DFT results

PBEsol run on calcium titanium zirconium oxide (CaTi2ZrO6) (Fm-3m, no. 225) finished: V/N = 11.2 Å^3/atom
PBE run on Fe-Co compound Fe4Co (R-3m, no. 166) finished: V/N = 11.6 Å^3/atom
PET-OMat-S (machine-learned potential) run on ZnB2CGe (Pmn2_1, no. 31) finished: V/N = 12.6 Å^3/atom
PBE+U run on magnesium vanadium manganese oxide (Mg2VMn2O8) (Pmn2_1, no. 31) finished: V/N = 10.7 Å^3/atom
PBE run on cobalt nickel silicide (Co3NiSi8) (C2/m, no. 12), +1% equibiaxial strain in (001) finished: V/N = 13.0 Å^3/atom
SevenNet-0 (machine-learned potential) run on CrTa5C3Si3 (Cm, no. 8) finished: V/N = 13.6 Å^3/atom
PBEsol run on hafnium tantalum niobium silicide (HfTaNbSi6) (P2, no. 3) finished: V/N = 14.8 Å^3/atom
PBEsol run on barium indium phosphide (BaIn2P2) (P6_3/mmc, no. 194) finished: V/N = 27.2 Å^3/atom [expt.: BaIn2P2 (P21/m): volume = 26.92 Å³/atom (90 K, diffraction)]
PBE run on Sr2RuNbO6 (P4/mmm), -3% biaxial strain in the (001) plane finished: V/N = 12.4 Å^3/atom
PET-OMat-S (machine-learned potential) run on Mn2NCl (P3m1, no. 156) finished: V/N = 13.7 Å^3/atom
PBEsol run on Mg3PtSe2Te2 (Pmmm) finished: V/N = 22.3 Å^3/atom
MACE-MPA-0 (machine-learned potential) run on zirconium niobium nitride (ZrNbN2) (P4/mmm, no. 123) finished: V/N = 11.6 Å^3/atom